First-principles data

tin platinum sulfide SnPtS4 [P2/m, no. 10] by rev-vdW-DF2 => mean electron effective mass 0.59 m_e
RuOS [Pmn21] by DFT (PBEsol) => lattice constant a 3.319 Å, lattice constant b 5.194 Å, lattice constant c 4.155 Å, density 6.916 g/cm³, mean distance to the nearest neighbour 1.869 Å, shortest distance from Ru to its first shell of neighbours 2.142 Å
Sn2Ge2Se3Te [P4/mmm, no. 123], under an applied pressure of 2 GPa by r2SCAN meta-GGA => volume 25 Å³/atom
Ti2SiGeO8 [Imm2] by HSE06 hybrid DFT => calculated smallest direct gap 3.210 eV
BiSbSeTe2 [R3m, no. 160], +2.4% (0001) biaxial strain by PBE0@PBE (remark: doubtful: the step to a band edge, which was taken from another method's bands, may not hold here) => calculated smallest direct gap 0.288 eV
Ge4ScBi3Te10 [Pm, no. 6], -0.75% (001) biaxial strain by DFT (PBEsol) (remark: doubtful) => energy relative to the unstrained cell 1.305 meV/atom
vanadium tin selenide VSnSe4 [P2/m, no. 10], +1.2% strain applied along the [001] axis by PBE+D3(BJ) => calculated band gap 0.0 eV
scandium nickel carbide Sc2Ni3C6 [Cmmm, no. 65] by DFT (PBE) => largest spin moment on one atom 0.000 μB
Ta-Nb-Ru compound TaNbRu2 [P4/mmm, no. 123] by DFT (PBEsol) => lattice constant a 4.284 Å, lattice constant c 3.372 Å, density 12.77 g/cm³, mean distance to the nearest neighbour 2.726 Å
calcium magnesium antimonide CaMg2Sb2 [P-3m1, no. 164], constrained to the CaMg2Bi2 lattice by r²SCAN+D4 => calculated smallest direct gap 1.895 eV
hafnium tin sulfide HfSnS4, ultrathin sheet by DFT (PBE) (remark: without LO-TO splitting) => highest zone-center phonon frequency 328 cm-1
molybdenum tungsten sulfide Mo3WS8 [Pmm2, no. 25] by GFN1-xTB (tight binding) (remark: doubtful: it relaxed to a cell whose proportions differ from the given one's by over 8%) => mean electron effective mass 0.83 m_e
Ru-Rh-Co-Al compound RuRhCo2Al4 [Pmm2, no. 25], +1% strain applied along the [001] axis by WC => density of states within about 0.4 eV of the Fermi level 0.403 states/eV per atom
Ga7CCl12 [R-3, no. 148], under an applied pressure of 2 GPa by DFT-LDA => volume 19 Å³/atom
w-boron nitride [P63mc, no. 186], +3% axial strain along [11-20] at fixed cross-section by DFT (PBEsol) (remark: without LO-TO splitting) => highest zone-center phonon frequency 1099 cm-1; vs lab value: unstrained BN (hexagonal, AA' stacking, P63/mmc): highest zone-centre phonon = 1366 cm⁻¹ (Raman spectroscopy)
lithium calcium gallium arsenide LiCaGaAs2 [P3m1, no. 156], -1.2% (0001) biaxial strain by r²SCAN0 => calculated smallest direct gap 1.294 eV
2H-germanium carbide, under an applied pressure of 1.5 GPa by GW (G0W0@PBEsol) => calculated smallest direct gap 4.008 eV
CdMnC2O6 [R-3, no. 148] by DFT (PBEsol) (remark: doubtful) => hole mass (harmonic mean over directions) 3.521 m_e
iron nickel boride FeNiB2 [P21/m, no. 11], +0.75% strain applied along the [100] axis by DFT (PBEsol) => density of states within about 0.2 eV of the Fermi level 0.382 states/eV per atom, energy relative to the unstrained cell 0.400 meV/atom, uniaxial stress, positive in tension 2.520 GPa
indium gallium oxide InGaO3 [R-3, no. 148] by HSE06@PBE => calculated band gap 3.0 eV; vs lab value: InGaO3 (β-Ga2O3 type, C2/m): band gap = 3.3 eV (approximate)
tungsten molybdenum sulfide WMoS4 [P-6m2, no. 187], -1% (0001) biaxial strain by PET-OMat-S+D3(BJ) (machine-learned potential) => volume 17 Å³/atom
titanium iron iridium boride TiFeIr2B2 [Amm2, no. 38] by DFT (PBE) => lattice constant a 2.930 Å, lattice constant b 15.32 Å, lattice constant c 8.840 Å
tin lead sulfide Sn2PbS3 [P-3m1, no. 164] by DFT (PBE) => formation energy -0.5 eV/atom
Hg4SSe3 [P3m1] by AM05 => volume 28 Å³/atom